First-principles data

delafossite YCuO2 (R-3m), -1% uniaxial strain along [11-20]; r2SCAN meta-GGA; c: 17.04 Å; density: 5.027 g cm⁻³; mean nearest-neighbour distance: 1.926 Å; shortest center-to-vertex distance in the Y coordination polyhedron: 2.276 Å; distance from Y to its farthest first-shell neighbor: 2.285 Å; average strain perpendicular to the loading direction: 0.243 % [expt.: unstrained YCuO2 (3-layer polytype, R-3m): a = 3.53, c = 17.13 Å (powder)]
Ba10CaLa (I4/mmm), +1% equibiaxial strain in (100); r2SCAN meta-GGA; c: 30.53 Å; density: 3.536 g cm⁻³; mean nearest-neighbour distance: 4.225 Å; shortest center-to-vertex distance in the La coordination polyhedron: 4.098 Å; distance from La to its farthest first-shell neighbor: 4.142 Å; lattice strain Δd/d0 of the (100) planes: -0.433 %
TiPtAu2 (P4/mmm); r2SCAN meta-GGA (remark: doubtful: two programs disagree under PBEsol); c: 3.973 Å
Bi3S3O2 (I4/mmm), uniaxially strained by -3% along [100]; r2SCAN+D3(BJ); c: 42.67 Å; density: 7.715 g cm⁻³; mean nearest-neighbour distance: 2.385 Å; shortest center-to-vertex distance in the O coordination polyhedron: 2.305 Å; distance from O to its farthest first-shell neighbor: 2.353 Å; average strain perpendicular to the loading direction: 1.052 % [expt.: unstrained Bi3S3O2 (I4/mmm): a = 3.967, c = 41.285 Å (diffraction)]
WRu3Al2 (P4/mmm), -2% equibiaxial strain in (100); r2SCAN meta-GGA; c: 8.931 Å; density: 11.04 g cm⁻³; mean nearest-neighbour distance: 2.585 Å; shortest center-to-vertex distance in the Al coordination polyhedron: 2.546 Å; distance from Al to its farthest first-shell neighbor: 3.083 Å; lattice strain Δd/d0 of the (100) planes: 2.240 %
BeZnO2 (I-42d), +1% biaxial strain in the (100) plane; r2SCAN meta-GGA; c: 8.011 Å; density: 4.856 g cm⁻³; mean nearest-neighbour distance: 1.744 Å; shortest center-to-vertex distance in the Be coordination polyhedron: 1.665 Å; distance from Be to its farthest first-shell neighbor: 1.670 Å; lattice strain Δd/d0 of the (100) planes: -1.061 %
Ge3Ga3Sb3SeS2 (P31m), uniaxially strained by +1% along [11-20]; r2SCAN+D3(BJ); c: 7.929 Å; density: 4.907 g cm⁻³; mean nearest-neighbour distance: 2.467 Å; shortest center-to-vertex distance in the Sb coordination polyhedron: 2.596 Å; distance from Sb to its farthest first-shell neighbor: 2.605 Å; average strain perpendicular to the loading direction: -0.349 %
YPd2Al3 (P6/mmm), -1.5% equibiaxial strain in (10-10); r2SCAN meta-GGA; c: 4.141 Å; density: 6.186 g cm⁻³; mean nearest-neighbour distance: 2.663 Å; shortest center-to-vertex distance in the Al coordination polyhedron: 2.578 Å; distance from Al to its farthest first-shell neighbor: 2.694 Å; lattice strain Δd/d0 of the (10-10) planes: 1.171 %